Computed values

- Cs2Mn3S4 [Ibam]: r2SCAN+rVV10 volume 26 Å³/atom; vs measured: volume 26.86 Å³/atom (diffraction)
- CoF$_2$ [Pa$\bar{3}$]: DFT (HSE06) E$_g$ (HSE06 starting point for G₀W₀) 5.02 eV
- Al$_2$InTlTe$_4$ [I422]: r2SCAN+rVV10 volume 31 Å³/atom
- Zn$_3$H$_2$Cl$_4$ [Fdd2]: DD-RSH-CAM with spin-orbit coupling calculated DD-RSH-CAM direct–fundamental gap difference E$_g$,dir − E$_g$ 0.14 eV
- Mn$_3$O$_4$ [Cmcm]: r2SCAN+U site magnetic moment (max.) 4.22 μB, saturation magnetization 0.00 T, magnitude of the spin polarization at the Fermi level 0.0 %, ferromagnetic stabilization energy relative to the lowest competing magnetic order -13 meV per magnetic atom; vs measured: Mn3O4 (body-centred tetragonal, I41/amd): saturation magnetisation 0.274 T (0 K); Mn3O4 (hausmannite, I41/amd): ordered moment 3.78 μB (for Mn, 29 K, tetrahedral A site)
- Co3(BO3)2 [Pnnm]: r2SCAN+U volume 10 Å³/atom; vs measured: volume 9.49 Å³/atom (diffraction)
- FeSr$_3$O$_5$ [P$\bar{1}$]: r2SCAN+U site magnetic moment (max.) 3.04 μB, saturation magnetization 0.00 T, ferromagnetic stabilization energy relative to the lowest competing magnetic order -5.3 meV per magnetic atom
- Na$_2$GeTeO$_6$ [P2$_1$/c]: r2SCAN mass density 5.50 g/cm³, formation energy ΔE$_{cp}$ relative to the most competing phases 112 meV atom⁻¹, E$_{coh}$ per atom 4.11 eV atom⁻¹
- Ru$_2$BaSi$_2$ [I4/mmm]: r2SCAN volume 21 Å³/atom
- Ir$_2$BeZnSr$_4$O$_{12}$ [P$\bar{1}$]: r2SCAN mass density 7.05 g/cm³, E$_{coh}$ per atom 5.10 eV atom⁻¹
- RuMn$_2$Ca$_4$O$_9$ [P1]: r2SCAN+U mass density 4.38 g/cm³, formation energy ΔE$_{cp}$ relative to the most competing phases 90 meV atom⁻¹
- Re$_4$Hf$_9$Se [P6$_3$/mmc]: r2SCAN magnetic moment per atom 0.0 μB/atom
- Y6NiCd2 [Immm]: r2SCAN volume 28 Å³/atom
- Au$_4$MgAs$_2$ [R$\bar{3}$m]: r2SCAN formation energy per atom -0.1 eV atom⁻¹
- MgLi$_2$SiS$_4$ [Pmn2$_1$]: PBE magnetic moment per atom 0.0 μB/atom
- TlLaOSe [P-3m1]: r2SCAN formation energy per atom -2.3 eV atom⁻¹
- ordered Hg$_{0.2}$Zn$_{0.8}$S [I$\bar{4}$]: r2SCAN+rVV10 formation energy per atom -0.8 eV atom⁻¹
- Ni$_3$Sc$_3$As$_2$S [P$\bar{6}$2m]: PBE volume 15 Å³/atom
- Ti$_5$Hg$_2$O$_{12}$ [C2]: PBE formation energy per atom -2.4 eV atom⁻¹
- NaSiO$_4$H$_3$ [R3]: r2SCAN+rVV10 magnetic moment per atom 0.0 μB/atom
- PtPb$_2$O$_6$ [Pnnm]: r2SCAN magnetic moment per atom 0.0 μB/atom
- ZrH [Pm$\bar{3}$], NM calculation: r2SCAN calculated bandgap energy 0.0 eV
- Ga$_2$Li$_5$ [C2/m]: derived from the RPA on formation and cohesion (on PBEsol's orbitals) RPA formation energy per Li atom -0.36 eV
- TiYSi [P4/nmm]: PBE magnetic moment per atom 0.1 μB/atom